First-principles data

the Ca3 Mo1 O6 (10-2) surface (P21/c, #14) was studied in r2SCAN+rVV10, where its semi-local DFT ionization potential (IP) equals 5.12 eV and its electron affinity (semilocal DFT) equals 2.34 eV.
The (001) surface of Bi2AsS2 (C2/m) was studied in r2SCAN+rVV10, where its semi-local DFT ionization potential (IP) equals 5.09 eV and its electron affinity (semilocal DFT) equals 4.64 eV.
the cubic CaTa2O6 (100) surface was studied in r²SCAN (remark: the crystal distorts in a learned potential), where its semi-local DFT ionization potential (IP) equals 7.04 eV and its electron affinity (semilocal DFT) equals 4.04 eV.
The (100) surface of Ga2AlN3 (Cmc21) was studied in r2SCAN+rVV10, where its semi-local DFT ionization potential (IP) equals 6.28 eV and its electron affinity (semilocal DFT) equals 3.09 eV.
Within r2SCAN+rVV10, the (210) surface of MgGa2GeN4 (Pmn21) is found to have a semi-local DFT ionization potential (IP) of 5.97 eV and an electron affinity (semilocal DFT) of 3.17 eV.
the As1 In1 Se1 Zn1 (010) surface (Pmn21, #31) was studied in r2SCAN+rVV10, where its semi-local DFT ionization potential (IP) equals 5.20 eV and its electron affinity (semilocal DFT) equals 4.53 eV.
the zinc blende AlSb (110) surface (against: CdTe) was studied in r2SCAN+rVV10, where its semi-local DFT ionization potential (IP) equals 5.02 eV and its electron affinity (semilocal DFT) equals 3.63 eV. Experimentally, it has an ionisation energy of 5.22 eV ((110) face) and an electron affinity of 3.65 eV (single crystal, (110) face, photoelectric threshold minus gap).